Calculated properties

C10H8BrN3O2 in P21/m, +2% biaxial strain in the (001) plane
functional: EV93
remark: doubtful: the k-points may have missed a band edge, or a crossing of bands
harmonic average of the effective mass of holes over crystal directions: 6.615 m_e

TaCoGe in F-43m
functional: MACE-MPA-0 (machine-learned potential)
average volume per atom: 15.6 Å^3/atom

SrLa2TiO6 in R-3, on the lattice of SrLa2SnO6
functional: r2SCAN
electron effective mass: 2.07 m_e

2H-TaS2 in P63/mmc
functional: LDA
average volume per atom: 18.2 Å^3/atom
lab value: volume 19.18 Å³/atom (diffraction)

BaTaP2 in R-3m
functional: PBEsol
lowest optical-branch frequency at the BZ center (negative for an imaginary mode): 80.36 1/cm

Ti6CoPd in I4/mmm
functional: HSE06
density of electronic states g(E) within roughly 0.2 eV on either side of the Fermi level: 0.834 states/eV per atom
Voigt–Reuss–Hill shear modulus: 62.93 GPa
Young's modulus E in the Hill approximation: 164.7 GPa
elastic stiffness coefficient c11: 234.2 GPa
elastic stiffness coefficient c12: 99.81 GPa
elastic stiffness coefficient c13: 119.4 GPa

YInS3 in Cmc21
functional: r²SCAN+D3(BJ)
strong-absorption onset (α = 10 μm⁻¹): 3.367 eV
R at 589 nm: 19.77 %
index of refraction n for 589 nm light: 2.601
imaginary part of the refractive index at 589 nm: 0.000
index of refraction n for 193 nm light: 2.411
imaginary part of the refractive index at 193 nm: 1.352

Sr4Al2Ge2AsP in Pm
functional: LAK
average volume per atom: 30.1 Å^3/atom